1. monoclinic Zn₃STe₂ (space group Cm), ε_biax = +3% in the (010) plane, all other strains zero: PBE computed smallest direct gap 0.391 eV
2. HfZrN2 (space group P4/mmm), +2% uniaxial strain along [100]: SevenNet-0 (machine-learned potential) volume 12.1 Å³/atom
3. rhombohedral InAl₅N₆ (space group R3): HSE06@PBE computed smallest direct gap 4.045 eV
4. orthorhombic ZnIn (space group Pmma): BLYP (remark: doubtful: it relaxed to a cell whose proportions differ from the given one's by over 8%; without LO-TO splitting) highest zone-center phonon frequency 132 cm-1
5. orthorhombic YSc₂In₂N₅ (space group Imm2), ε_biax = +2% in the (001) plane, all other strains zero: PBEsol hole mass (harmonic mean over directions) 0.292 m_e
6. tetragonal GeSi₃ (space group P4̄m2): PBE volume 21.3 Å³/atom
7. tetragonal RbLaZr₂O₆ (space group P4/mmm): PBE (remark: doubtful) hole mass (harmonic mean over directions) 1.764 m_e
8. pyrite-type SnO2 (space group Pa-3): r²SCAN shear modulus (Hill average) 115.7 GPa, Young's modulus (Hill average) 298.8 GPa, elastic constant C11 384.5 GPa, elastic constant C12 165.8 GPa, elastic constant C44 120.2 GPa; vs expt.: SnO2 (P42/mnm): Young's modulus 263 GPa (298 K); SnO2 (cassiterite (rutile structure), P42/mnm): shear modulus 101.8 GPa (298 K, isotropic average)
9. tetragonal Ti₂RuCu (space group P4/mmm): vdW-DF-C09 (remark: doubtful: it includes the strain energy of another functional's geometry) formation energy -0.41 eV/atom
10. C54 titanium disilicide (space group Fddd), biaxial ε_∥ = -1%, (001) plane: PBE density of states within about 0.2 eV of the Fermi level 0.371 states/eV per atom, energy relative to the unstrained cell 3.243 meV/atom, mean in-plane stress, positive in tension -3.467 GPa
11. PdCd3 (space group Pm-3m): PBEsol volume 18.1 Å³/atom
12. trigonal Sb₅GaN₄As₂ (space group P31m): PBE (remark: doubtful: it includes the strain energy of another functional's geometry) formation energy 0.45 eV/atom
13. orthorhombic Ga₂PAs (space group Pmn2₁): GFN1-xTB (tight binding) lowest optical phonon at the zone centre (negative if imaginary) 62.28 cm⁻¹
14. cubic C (carbon) (space group Fd3̄m), uniaxial strain ε = -1.5% along [110]: SevenNet-0 (machine-learned potential) energy relative to the unstrained cell 2.843 meV/atom, uniaxial stress, positive in tension -10.81 GPa
15. C15 NaAu₂: PBE (remark: without LO-TO splitting) highest zone-center phonon frequency 190 cm-1
16. tetragonal Sr₃HfTi₂O₉ (space group P4/mmm), 8 GPa: PBE change in volume -4.333 %
17. orthorhombic CrTaO₂S₂ (space group Cmmm): PBE density 6.257 g/cm³, mean distance to the nearest neighbour 2.143 Å, lattice constant a 6.539 Å, lattice constant b 8.499 Å, lattice constant c 3.143 Å, mean distance from the Ta site to its 2 nearest neighbours 2.019 Å
18. tetragonal TiSi₃O₈ (space group P4̄m2), P4̄m2-type ordering: PBEsol volume 18.7 Å³/atom
19. γ′-Fe₄C: PBE density of states at the Fermi level 1.197 states/eV per atom, spin polarisation near the Fermi level -82.19 %, largest spin moment on one atom 3.073 μB
20. orthorhombic PbSnTe₂ (space group Pmm2): CHGNet 0.3.0 (machine-learned potential) volume 34.6 Å³/atom
21. Pt₄S₅Te₂Se, ultrathin sheet: HSE03 computed band gap 1.37 eV
22. tetragonal CdHg₄S₅ (space group I4̄m2), uniaxial strain ε = +1.5% along [110]: PET-OMat-S (machine-learned potential) volume 26.9 Å³/atom
23. m-Ni₄B₃, biaxial ε_∥ = +1%, (001) plane: PBEsol density of states within about 0.4 eV of the Fermi level 0.422 states/eV per atom
24. HfTaTi2Si4 (space group Pmmm): rev-vdW-DF2 density of states within about 0.2 eV of the Fermi level 0.571 states/eV per atom
25. hexagonal BiVSe₄ (space group P6̄m2), biaxial ε_∥ = +1.5%, (0001) plane: LDA net magnetic moment 0.13 μB/atom
26. GaS, sheet, +3% biaxial strain in its plane: r²SCAN (remark: without LO-TO splitting) highest zone-center phonon frequency 353 cm-1
27. tetragonal Lu₂AsPO₈ (space group I4̄m2), biaxial ε_∥ = -1.6%, (100) plane: PBEsol volume 11.5 Å³/atom
28. trigonal NiZnInP (space group P3m1): SevenNet-0 (machine-learned potential) elastic constant C11 87.57 GPa, elastic constant C12 54.22 GPa, elastic constant C13 45.06 GPa, elastic constant C33 64.45 GPa, elastic constant C44 -613.4 GPa
29. rhombohedral BiAlO₃ (space group R3m), ε_biax = +1.5% in the (0001) plane, all other strains zero: GLLB-SC mean electron effective mass 0.37 m_e
30. trigonal Ti₂VCN₂ (space group P3̄m1), uniaxial strain ε = +0.8% along [0001]: PBE (remark: doubtful) mean transverse strain -0.194 %
31. 2H-silicon carbide (space group P6₃mc): PBE volume 10.5 Å³/atom; vs expt.: volume 10.34 Å³/atom (diffraction)
32. tetragonal SrIBr (strontium bromide iodide) (space group P4/nmm): WC computed band gap 3.00 eV; vs expt.: SrIBr (Pnma): optical gap 5.7 eV (78 K)